LDA predicts that InGaAsSb(11-20) surface (space group R3m) (6.4 Å film) has a density of electronic states g(E) within roughly 0.2 eV on either side of the Fermi level of 0.094 states/eV per atom.

PBEsol predicts that Li2TaNbO6 (space group R-3) has an orientationally averaged effective hole mass (harmonic average) of 1.686 m_0, a Hill-averaged shear modulus GH of 99.37 GPa, a Hill-averaged Young's modulus of 243.6 GPa, an elastic tensor component C11 of 269.9 GPa and an elastic tensor component C12 of 51.66 GPa.

PBE0 gives Hf substituting for W in WMoO4 (space group P-6m2) (1 in 4) a calculated energy of the lowest unoccupied state relative to the highest occupied state of 0.000 eV.

HSE06 gives Ba2ZrSnO6 (space group Fm-3m) a calculated energy gap of 5.78 eV. Experiment gives BaZr0.5Sn0.5O3 (alloy, Pm-3m) a band gap of 4.2 eV (UV-vis diffuse reflectance at room temperature).

revPBE predicts that neutral Al_i in InAl4P3As2 (space group Cm) (30-atom cell, from the pure elements) (remark: doubtful: it includes the strain energy of another functional's geometry) has an E_form of 3.29 eV.

PBEsol gives PtNiGeSi (space group Pmn2_1) a unit-cell parameter a of 3.505 Å, a length of lattice vector b of 5.504 Å, a c-axis lattice parameter of 5.825 Å, a D_calc of 10.48 g/cm³, a ⟨dNN⟩ of 2.396 Å and a min. internuclear distance of 2.369 Å.

PBEsol predicts that ordered Sn0.25Si0.75 (space group R3m) (under +3% of biaxial strain in the (0001) plane ({111} on the underlying cubic axes)) has a calculated energy of the lowest unoccupied state relative to the highest occupied state of 0.073 eV.

PBEsol predicts that neutral V_N (site 2 of 2) in Hf4N3 (space group I4/mmm) (35-atom cell) has a density of electronic states g(E) within roughly 0.4 eV on either side of the Fermi level of 0.483 states/eV per atom.

PBEsol predicts that TiCoSi(010) surface (space group Pnma) (3.7 Å film) has a calculated energy gap of 0.00 eV.

LDA predicts that the (100) surface of InGa2Al2P5 (space group Imm2) (7.8 Å film) has a surface formation energy of 0.97 J m-2.

r²SCAN+rVV10 predicts that Bi_Te (site 3 of 5) in Ge2InSbTe5 (space group P3m1) (1 in 20) has a unit-cell parameter a of 4.214 Å, a c-axis lattice parameter of 17.42 Å, a mean dopant–neighbour distance over the 6 closest atoms of 3.102 Å and a change in average atomic volume of 0.164 %.

MACE-MPA-0 (machine-learned potential) gives TiIrO4(010) surface (space group Cmmm) (6.5 Å film) a surface formation energy of 0.57 J m-2.